Computed values

NaAg2SbTe4 [I-42m]; DFT-LDA; theoretical bandgap: 0.00 eV
cadmium lead zinc oxide Cd2PbZnO4 [Amm2], P = 6 GPa; PBEsol+D3(BJ); theoretical bandgap: 0.00 eV
barium lead titanium oxide BaPbTi2O6 [Amm2], (001) biaxial strain, ε = -1.5%; HSE03; theoretical bandgap: 3.21 eV
B2NP [Cmm2]; HSE06@PBE; theoretical bandgap: 1.16 eV
copper magnesium oxide CuMgO2 [P-6m2]; DFT-LDA; theoretical bandgap: 0.00 eV
magnesium cadmium zinc sulfide MgCd3Zn2S6 [P3m1]; PBE+D3(BJ); theoretical bandgap: 1.53 eV
MgZnO2 [P-4m2]; GW (G0W0@PBE); theoretical bandgap: 3.59 eV [measured: Mg0.5Zn0.5O (alloy): band gap 4.5 eV (film)]
A15 V3Al; r2SCAN meta-GGA; theoretical bandgap: 0.00 eV [measured: band gap 0 eV (A15, a metal, no gap)]
palladium(IV) oxide (PdO2) [I41/amd], uniaxial strain ∥ [001]: -1.5%, transverse dimensions constant; DFT (PBE); theoretical bandgap: 0.00 eV
HfTa2ZrSi4 [Pmm2], +2% biaxial strain in the (001) plane, other dimensions held; r2SCAN meta-GGA; theoretical bandgap: 0.00 eV
GeSiO4 [Cmmm], +1.6% uniaxial strain along [100]; GW (G0W0@PBE); theoretical bandgap: 5.43 eV
SnGe3TeSe3 [Pm], +0.8% biaxial strain in the (001) plane; rVV10; theoretical bandgap: 0.65 eV
ordered Cd0.5Zn0.5Te [P3m1], (0001) biaxial strain, ε = -1.6%; HSE06 hybrid DFT; theoretical bandgap: 1.47 eV
MgCd2ZnS4 [Pm], +1.2% biaxial strain in the (001) plane; HSE06@PBE; theoretical bandgap: 2.65 eV
sodium niobium selenide NaNbSe2 [P63/mmc], (0001) biaxial strain, ε = +1.2%; GW (G0W0@PBEsol); theoretical bandgap: 0.80 eV
tin silicide Sn2Si [Imma], uniaxially strained by +0.5% along [010]; r2SCAN meta-GGA; theoretical bandgap: 0.00 eV
yttrium scandium oxide Y3ScO6 [P3m1], using the La3ScO6 cell parameters; HSEsol; theoretical bandgap: 4.86 eV
layered perovskite LiLaNb2O7 [I-4m2]; DFT-LDA; theoretical bandgap: 1.54 eV
zinc-blende AlP [F-43m], at 1.5 GPa; r2SCAN+D3(BJ); theoretical bandgap: 1.87 eV [measured: AlP (F-43m) at ambient pressure: band gap 2.5 eV]
Hf7CN6 [R-3m]; vdW-DF; theoretical bandgap: 0.00 eV
CsBa2AsBr2 [P-6m2], (0001) plane strained biaxially by +1.5%, remaining dimensions unchanged; HSE06 hybrid DFT; theoretical bandgap: 1.50 eV
ordered Ga0.8Al0.2P0.4As0.6 [R3m], (0001) biaxial strain, ε = +1%; HSE06 hybrid DFT; theoretical bandgap: 1.85 eV
Y2TaAsO8 [Cm], (100) biaxial strain, ε = -2%; HSE06 hybrid DFT; theoretical bandgap: 4.49 eV
cubic caesium iodide; GW (G0W0@LDA); theoretical bandgap: 5.46 eV [measured: band gap 6.2 eV]